When Ag$_3$In$_3$TiZn$_3$Zr$_2$ in #35 is calculated with MACE-MPA-0 (machine-learned potential), the formation energy per atom is -0.14 eV per atom. When EuGa$_3$La$_2$ in #123 is calculated with PBEsol, the formation energy per atom is -0.54 eV per atom. We ran r²SCAN+rVV10 on indium(I) oxide in #186 and found that its formation energy per atom is -0.78 eV per atom. We ran HSE06 on ZrIrCoAl in F-43m (+1.2% biaxial strain in the (001) plane) and found that its lowest Γ-point phonon frequency excluding acoustic modes (imaginary reported as negative) is 158.0 cm⁻¹. We ran PET-OMAD-S (machine-learned potential) on Cu3SnTe4 in I-42m (remark: without LO-TO splitting) and found that its highest phonon wavenumber at q = 0 (without LO–TO splitting) is 190 cm⁻¹. We ran MACE-MPA-0 (machine-learned potential) on Mn2N in P63/mmc and found that its volume per atom is 9.3 Å³ per atom. When As$_4$B$_3$In in #115 is calculated with BEEF-vdW, the formation energy per atom is 0.17 eV per atom. We ran TM on Ga3AlN2As2 in Fmm2 and found that its electronic DOS in a window of about ±0.2 eV centered on the Fermi energy is 0.150 states/eV per atom. When cadmium(II) oxide in #160 ([0001] axis strained uniaxially by +1%) is calculated with B3LYP+SOC, the calculated smallest direct gap is 1.343 eV, the ΔE vs. the undeformed cell is 0.444 meV atom⁻¹ and the stress along the uniaxial loading direction (positive for tension) is 0.852 GPa. In experiments on CdO (Fm-3m), the smallest direct gap is 2.22 eV (polycrystal, optical, degenerate n-type, annealed at 800 C, Burstein shifted, photocurrent spectroscopy). When S$_2$SeTeZn$_4$ in #160 is calculated with PBEsol, the C33 is 122.7 GPa, the C44 is 24.90 GPa, the polycrystalline Poisson's ratio ν (Hill average) is 0.303, the aggregate compressional wave velocity V$_P$ is 4.567 km/s, the speed of sound (shear waves, polycrystal) is 2.426 km/s and the θ$_D$ from elastic constants is 287.8 K. We ran PBEsol on O$_7$Sb$_2$Zn$_2$ in #12 and found that its average electron effective mass is 0.27 m_e. When zinc(II) oxide in #216 (+3.38% [001]/[110] shear strain) is calculated with r²SCAN+D3(BJ), the calculated band gap E$_g$ is 1.10 eV. Experiment gives unstrained ZnO (zinc blende, F-43m) a band gap of 3.27 eV. When Co6ZnGaGe4 in P6/mmm is calculated with PET-OMat-S (machine-learned potential), the formation energy per atom is -0.21 eV per atom. When Gd3AlC in Pm-3m is calculated with SevenNet-0 (machine-learned potential), the volume per atom is 24.1 Å³ per atom. When Bi$_2$BrInO$_4$ in #123 is calculated with LDA (remark: without LO-TO splitting), the highest phonon wavenumber at q = 0 (without LO–TO splitting) is 549 cm⁻¹. We ran HSE06 on titanium aluminide in #123 and found that its electronic DOS in a window of about ±0.2 eV centered on the Fermi energy is 0.514 states/eV per atom. We ran MACE-MPA-0 (machine-learned potential) on yttrium pyrogermanate in #11 and found that its volume per atom is 14.3 Å³ per atom. Measurements on Y2Ge2O7 (P43212) find a volume of 13.01 Å³/atom (295 K, diffraction). When C$_3$Nb$_2$TaTi in #160 is calculated with HSE06, the electronic DOS in a window of about ±0.2 eV centered on the Fermi energy is 0.441 states/eV per atom. When GaO$_3$Si in #162 is calculated with r²SCAN+D4, the static dielectric constant κ is 7.7. We ran r2SCAN on Ag$_5$AuIn$_2$ in #139 and found that its electronic DOS in a window of about ±0.2 eV centered on the Fermi energy is 0.294 states/eV per atom. When BrCl$_2$I$_3$Sc$_2$ in #1 is calculated with r²SCAN+D3(BJ), the lowest Γ-point phonon frequency excluding acoustic modes (imaginary reported as negative) is 44.65 cm⁻¹. When AgHf$_3$ in #123 is calculated with PBEsol, the lowest Γ-point phonon frequency excluding acoustic modes (imaginary reported as negative) is 88.43 cm⁻¹, the phonon contribution to the basal-plane electrical resistivity at 300 K is 32.59 μΩ·cm, the phonon-induced electrical resistivity in the c direction at 300 K is 54.49 μΩ·cm, the electron-phonon coupling strength λ is 0.387 and the mean free path of electrons at 300 K is 5.026 nm. We ran PBEsol on Mg5HgO6 in Amm2 (remark: without LO-TO splitting) and found that its highest phonon wavenumber at q = 0 (without LO–TO splitting) is 625 cm⁻¹. We ran r2SCAN on HMo$_2$ in #141 (cell parameters taken from V$_2$H) and found that its electronic DOS in a window of about ±0.4 eV centered on the Fermi energy is 0.637 states/eV per atom.